DFT results

When Ga5AlN6 in R3 is calculated with PET-OMat-S (machine-learned potential), the enthalpy of formation is -0.68 eV per atom. We ran PET-MAD-S 1.6 (machine-learned potential) on wurtzite magnesium telluride (-2.4% biaxial strain in the (0001) plane) and found that its total energy per atom referenced to zero strain is 7.415 meV per atom and its avg. in-plane stress (+ = tension) is -1.505 GPa. When CaPbS2 in R-3m is calculated with PBEsol, the me* is 0.26 m0. When Pb2HgGa2O6 in R-3m is calculated with MACE-MPA-0 (machine-learned potential), the bulk elastic modulus is 45 GPa. We ran LDA on BaAl2TiO6 in R32 and found that its calculated electronic band gap is 1.55 eV. We ran r2SCAN on omeiite (OsAs2) in Pnnm and found that its me* is 0.88 m0. When RbKMg2F6 in P4/mmm (-2.4% biaxial strain in the (001) plane, other dimensions held) is calculated with PBE, the total energy per atom referenced to zero strain is 8.398 meV per atom and the avg. in-plane stress (+ = tension) is -4.281 GPa. We ran r2SCAN on wurtzite indium monoantimonide (+2% biaxial strain in the (0001) plane) and found that its strain along the (0001) plane normal is -0.906 %. When Sn2Zn3O5 in Imm2 is calculated with HSE06, the calculated electronic band gap is 2.38 eV. We ran LDA on Hf3Nb5N8 in Fmm2 (+3% biaxial strain in the (001) plane) (remark: doubtful: the average over energy may be far from the value at the Fermi level itself, and can even change the other way) and found that its density of electronic states g(E) within roughly 0.4 eV on either side of the Fermi level is 0.337 states/eV per atom. We ran LDA on CoNi2Ru in P3m1 and found that its total magnetic moment per atom is 0.55 μB per atom. When beta-gallium monoselenide (+1% biaxial strain in the (0001) plane) is calculated with LDA, the total energy per atom referenced to zero strain is 1.707 meV per atom and the avg. in-plane stress (+ = tension) is 1.194 GPa. We ran SevenNet-l3i5 (machine-learned potential) on Pb3ZrSn2O9 in P4/mmm and found that its enthalpy of formation is -1.70 eV per atom. We ran PBE on an atomically thin sheet of ScBiSe2Te (remark: doubtful) and found that its electron affinity χ is 4.13 eV. We ran LDA on CoNi3Si8 in R-3m (+2% uniaxial strain along [100], other dimensions held) and found that its ⟨dNN⟩ is 2.297 angstrom, its minimum distance from Si to its nearest neighbors is 2.260 angstrom and its longest Si bond length in the first coordination shell is 2.686 angstrom. We ran MS2 on Tl2Na2PBr in P4mm (remark: doubtful) and found that its mh* (harmonic average over directions) is 0.594 m0. We ran PET-OMat-S (machine-learned potential) on rhombohedral elemental bismuth (-0.5% biaxial strain in the (0001) plane) and found that its V/N is 36.5 A^3/atom. As measured, unstrained Bi (R-3m) has a volume of 34.99 Å³/atom (4 K, diffraction). We ran rev-vdW-DF2 on NaLiSc2Se4 in P4/mmm and found that its V/N is 21.0 A^3/atom. When WTiO4 in Cmmm (+2.4% uniaxial strain along [100]) is calculated with CHGNet 0.3.0 (machine-learned potential) (remark: doubtful: it relaxed to a cell whose proportions differ from the given one's by over 8%), the total energy per atom referenced to zero strain is 0.981 meV per atom and the uniaxial stress (tension positive) is 2.608 GPa. We ran MACE-MPA-0 (machine-learned potential) on SrZn13 in Fm-3c (-3% biaxial strain in the (001) plane) and found that its V/N is 15.9 A^3/atom. When unstrained SrZn13 (Fm-3c) is measured, the volume is 16.37 Å³/atom (diffraction). When NbTaN2 in P-3m1 is calculated with PBEsol, the mean ρ0 × λ over crystal directions is 16.09 10⁻¹⁶ Ω m², the in-plane ρλ product is 15.66 10⁻¹⁶ Ω m², the Poisson's ratio νH in the Hill approximation is 0.250, the longitudinal sound velocity vl (polycrystalline) is 7.220 km/s, the transverse wave speed cT in a polycrystalline solid is 4.167 km/s and the elastic-constant Debye temperature TD is 626.6 K. When ScBiAl2O6 in R3 is calculated with GW (G₀W₀@PBE), the calculated electronic band gap is 4.33 eV. We ran PW91 on C15 TaV2 (+3.6% biaxial strain in the (001) plane) and found that its V/N is 15.6 A^3/atom. As measured, unstrained TaV2 (Fd-3m) has a volume of 15.29 Å³/atom (diffraction). When Li2HfWO6 in R3 is calculated with SevenNet-0 (machine-learned potential), the arithmetic mean of the Voigt and Reuss shear moduli is 74.26 GPa, the Hill-averaged Young's modulus is 184.7 GPa, the C11 is 207.1 GPa, the C12 is 53.15 GPa, the C13 is 86.44 GPa and the C33 is 220.3 GPa. When FeSi-type RuSi in P213 (+1.5% biaxial strain in the (001) plane) is calculated with r2SCAN, the min. optical phonon freq. at Γ (imag. as negative) is 163.3 cm-1. When Mg3InAlO6 in R3m is calculated with revPBE (remark: doubtful: it includes the strain energy of another functional's geometry), the enthalpy of formation is -2.10 eV per atom. When PdFe in P4/mmm (on the lattice of NiFe) is calculated with r2SCAN, the total magnetic moment per atom is 1.57 μB per atom. As measured, unstrained PdFe (alloy, Fm-3m) has a saturation moment per atom of 1.685 μB (magnetic induction). We ran PBEsol on L12 Fe3Ni (-0.5% uniaxial strain along [001]) and found that its density of electronic states g(E) within roughly 0.2 eV on either side of the Fermi level is 1.417 states/eV per atom, its average vF is 2.589 10⁵ m/s, its spin polarisation in the vicinity of the Fermi level is 16.48 %, its highest spin magnetic moment among all atomic sites is 1.812 μ_B, its total energy per atom referenced to zero strain is 0.120 meV per atom and its uniaxial stress (tension positive) is -0.662 GPa. When TaW4Mo3 in Cmmm (+2% uniaxial strain along [010], other dimensions held) is calculated with PET-OMat-S (machine-learned potential), the total energy per atom referenced to zero strain is 8.031 meV per atom and the uniaxial stress (tension positive) is 7.762 GPa. We ran PBEsol on C15 ZrV2 (on the lattice of ZrMo2) and found that its density of electronic states g(E) within roughly 0.2 eV on either side of the Fermi level is 2.635 states/eV per atom. When wurtzite magnesium monoxide (-1.5% biaxial strain in the (11-20) plane) is calculated with PBEsol, the strain along the (11-20) plane normal is 1.682 %. We ran r2SCAN on Th2AsN2 in I4/mmm (at 2 GPa) and found that its cell length a is 3.973 angstrom, its c-axis length is 13.01 angstrom, its crystal density is 9.168 g/cm^3 and its ⟨dNN⟩ is 2.550 angstrom.